compound  space group  case  measured  method  remark  result
CdPbO2  P4mm  at 1 GPa  -  vdW-DF-C09  doubtful  direction-averaged hole mass mh (harmonic mean) 0.432 mₑ
CuSe  P42/mmc  -  CuSe (hexagonal CuSe, P63/mmc): highest zone-centre phonon 262 cm⁻¹ (powder, micro-Raman spectroscopy)  GGA-PBEsol  without LO-TO splitting  highest optical phonon frequency at Γ 254 cm⁻¹
columbite TiO₂  -  -2% (100) biaxial strain  unstrained TiO2 (anatase, I41/amd): electron mass 1 m_e (smallest effective mass, slightly oxygen-deficient)  GFN1-xTB (tight binding)  doubtful: the result may have an error that comes from the set-up or the analysis  me* 2.59 mₑ
RbKAu2  Fm-3m  at 1 GPa  -  optB88-vdW  -  wavenumber of the lowest-lying optical phonon at the Brillouin zone centre (negative if imaginary) 45.87 cm⁻¹